Computed values

crystal & functional & remark & highest zone-center phonon frequency [cm-1] & observed \\
\hline
rock salt IK & RPBE & without LO-TO splitting & 71 & IK (Fm-3m): highest zone-centre phonon 101 cm⁻¹ (film, far-infrared transmission) \\